First-principles data

At the DFT-r2SCAN level, PtTe5 (P2/m) (+1.12% shear strain between [010] and [100]) (remark: without LO-TO splitting) shows an ω_max(Γ) of 161 cm⁻¹.
According to DFT-r2SCAN, stannite copper cadmium tin selenide (remark: without LO-TO splitting) has an ω_max(Γ) of 228 cm⁻¹.
According to DFT-PBEsol, Ti3Mo5 (P4mm) (remark: without LO-TO splitting) has an ω_max(Γ) of 288 cm⁻¹.
At the DFT-r2SCAN level, V2TaSn (Cmcm) (-0.75% biaxial strain in the (001) plane) (remark: without LO-TO splitting) shows an ω_max(Γ) of 295 cm⁻¹.
According to MACE-MPA-0 (machine-learned potential), Zn4S2SeTe (R3m) (remark: without LO-TO splitting) has an ω_max(Γ) of 237 cm⁻¹.
At the DFT-r2SCAN level, Pb2FeNbO6 (P4/mmm) (remark: without LO-TO splitting) shows an ω_max(Γ) of 682 cm⁻¹.
According to MACE-MPA-0 (machine-learned potential), Ag2ZnSiS3Se (Cm) (remark: without LO-TO splitting) has an ω_max(Γ) of 454 cm⁻¹.
According to DFT-PBEsol, ZrSi2C3 (Pmm2) (remark: without LO-TO splitting) has an ω_max(Γ) of 802 cm⁻¹.
According to DFT-HSE06, A15 Mo3Sn (+1.6% biaxial strain in the (110) plane) (remark: without LO-TO splitting) has an ω_max(Γ) of 245 cm⁻¹.
At the r2SCAN+rVV10 level, NiAsTe (P3m1) (remark: without LO-TO splitting) shows an ω_max(Γ) of 245 cm⁻¹.
According to DFT-PBEsol, spinel zinc gallate (-1.5% uniaxial strain along [111], other dimensions held) (remark: without LO-TO splitting) has an ω_max(Γ) of 697 cm⁻¹. Measurements on unstrained ZnGa2O4 (Fd-3m) find a highest zone-centre phonon of 714 cm⁻¹ (Raman).
According to HSE06+D3, bismuth selenobromide (BiSeBr) (P21/m) (remark: without LO-TO splitting) has an ω_max(Γ) of 185 cm⁻¹. In the lab, BiSeBr (Pnma) shows a highest zone-centre phonon of 180 cm⁻¹ (film, Raman).